Computed values

EAM (force field) predicts that CuAu (P-6m2) has a volume of 14 A^3/atom. Measurements on CuAu (P4/mmm) find a volume of 14.39 Å³/atom (diffraction). PBE predicts that Mg2SSe (P-4m2) (biaxially strained by +1% in the (001) plane) has a calculated minimum direct band gap of 2.473 eV. PET-OMAD-S (machine-learned potential) gives titanium(IV) carbide (P63mc) a ΔHf of -0.3 eV atom⁻¹. As measured, TiC (Fm-3m) has a formation enthalpy of -184.1 kJ/mol (298.15 K, oxygen bomb calorimetry). PET-OMAD-S (machine-learned potential) gives Sn2SSe (R-3m) (R-3m configuration, 25% heteroatomic pairs) an energy difference ΔE with respect to the R-3m arrangement having 12% dissimilar-atom pairs of 0.176 meV/atom. PBE0@PBE predicts that GeSi7 (Pm) has a calculated energy band gap of 1.7 eV. r²SCAN+rVV10 gives WMoN2 (Pmma) (+3% uniaxial strain along [010]) a density of states within about 0.2 eV of the Fermi energy of 0.396 states/eV per atom. MACE-MPA-0 (machine-learned potential) gives Sn3SiC4 (Amm2) (chemically ordered, Ima2) an E − E(P-43m ordering) of 36.62 meV/atom. r2SCAN gives Ba2SnPbO6 (P4/mmm) a volume of 15 A^3/atom. PBE gives SnCoNb half-Heusler a calculated minimum direct band gap of 1.302 eV. PBEsol predicts that B2 CuTi (at the lattice parameters of TiRu) has a density of states within about 0.2 eV of the Fermi energy of 0.870 states/eV per atom, an average Fermi velocity of 2.827 10⁵ m/s, a degree of spin polarisation around EF of -2.55 % and a maximum site-projected spin moment of 0.573 Bohr magnetons. PBEsol gives Co3TaLi4O8 (R-3m) (-1.5% [0001] uniaxial strain) a maximum site-projected spin moment of 2.677 Bohr magnetons, a strain energy of 1.408 meV/atom and a uniaxial stress (tension positive) of -2.963 GPa. PBE+rVV10L gives a sheet of ReWS4 a work function of 4.3 eV. PBEsol predicts that cubic tin(IV) oxide (Pa-3) has a volume of 11 A^3/atom. Measurements on SnO2 (P42/mnm) find a volume of 11.92 Å³/atom (diffraction). PBEsol predicts that GeSiO4 (Cmmm) has a volume of 9 A^3/atom. HSEsol predicts that a sheet of diindium trisulfide (at the lattice parameters of Sb2S3) has a calculated minimum direct band gap of 2.597 eV. PBEsol predicts that KAs4O6I (P6/mmm) (biaxially strained by +1.5% in the (0001) plane) has an electron effective mass m* of 0.36 m0. GFN1-xTB (tight binding) predicts that wurtzite AlAs (P63mc) has an elastic constant C44 of 22.07 GPa, a Voigt-Reuss-Hill Poisson ratio ν_VRH of 0.321, an empirically estimated Vickers hardness of 4.142 GPa, an isotropic aggregate VP of 5.159 km s⁻¹, an isotropic aggregate VS of 2.652 km s⁻¹ and a Debye characteristic temperature from elastic data of 317.0 K. As measured, AlAs (F-43m) has a longitudinal speed of sound of 5.7 km/s (approximate, derived from GaAs/AlAs superlattice line frequencies with elastic model, along growth axis, Raman folded acoustic phonons). As measured, AlAs (sphalerite, F-43m) has a microindentation hardness of 5 GPa (50 g load) and a Debye temperature of 417 K. As measured, AlAs (zincblende, F-43m) has a Poisson's ratio of 0.3. PET-OMat-S (machine-learned potential) gives CoAg2Al (R-3m) a shear modulus (VRH average) of 31.09 GPa, an E_VRH of 85.38 GPa, an elastic constant C11 of 162.6 GPa, an elastic constant C12 of 99.29 GPa, an elastic constant C13 of 79.57 GPa and an elastic constant C33 of 168.0 GPa. PBEsol predicts that Au3Cu4 (Imm2) (+2% biaxial strain in the (001) plane) has a d_max from Cu to its first coordination shell of 2.831 angstrom. PBE predicts that a sheet of WZrSe4 has an average nearest-neighbor distance of 2.592 angstrom, a thickness d from the bottommost to the topmost atom of 3.498 angstrom, a unit-cell edge length a of 3.471 angstrom, a b of 6.115 angstrom and a ⟨d⟩ from the Zr site to its 6 NNs of 2.690 angstrom. PBE gives Ti6HfC7 (R-3m) ((0001) biaxial strain, ε∥ = -4.5%, ε⊥ = 0) an average nearest-neighbor distance of 2.120 angstrom, a shortest center-to-vertex distance in the Ti coordination polyhedron of 2.111 angstrom and a d_max from Ti to its first coordination shell of 2.114 angstrom. PET-MAD-S 1.6+D3(BJ) (machine-learned potential) gives AlScN2 (R-3m) a volume of 10 A^3/atom. PBEsol gives ZnMg6Se7 (R-3m) a mass density of 4.540 g/cc, an average nearest-neighbor distance of 2.706 angstrom, a unit-cell edge length a of 3.837 angstrom, a lattice parameter c of 65.76 angstrom and a ⟨d⟩ from the Se site to its 6 NNs of 2.713 angstrom. r2SCAN gives Fe7Ge4 (P-6m2) a magnetic moment per atom of 1.5 μB/atom. LDA gives MgLaSi (I41md) (at the lattice parameters of LaAlSi) an average nearest-neighbor distance of 2.687 angstrom and a ⟨d⟩ from the Mg site to its 3 NNs of 2.437 angstrom. HSE06@PBE gives cesium thallium trichloride (Fm-3m) (+2% [111] uniaxial strain) a calculated energy band gap of 1.6 eV. In the lab, unstrained CsTlCl3 (perovskite) shows an optical gap of 2.5 eV (approximate). PBE+D3(BJ) gives BiSbSe3 (R3m) (R3m order with 50% unlike pairs) a mass density of 6.932 g/cc, an average nearest-neighbor distance of 2.835 angstrom, a unit-cell edge length a of 8.170 angstrom and a lattice parameter c of 28.23 angstrom. PET-MAD-S 1.6 (machine-learned potential) predicts that SnRbCsFI5 (Imm2) has a volume of 43 A^3/atom. MACE-MPA-0 (machine-learned potential) gives In3As2Sb (I-4m2) a shear modulus (VRH average) of 18.71 GPa, an E_VRH of 49.56 GPa, an elastic constant C11 of 78.28 GPa, an elastic constant C12 of 23.54 GPa, an elastic constant C13 of 39.88 GPa and an elastic constant C33 of 60.34 GPa. SevenNet-l3i5 (machine-learned potential) gives Ru3LaGeSi (P6/mmm) a lowest q = 0 optical phonon frequency ν_opt (minus sign if imaginary) of -28.10 cm⁻¹. LDA predicts that SnZnTa2 (Pmmm) (biaxially strained by +1.6% in the (001) plane) (remark: doubtful) has an average Fermi velocity of 4.361 10⁵ m/s. LDA predicts that MoCrN2 (Cc) (remark: doubtful) has a calculated energy band gap of 0.0 eV.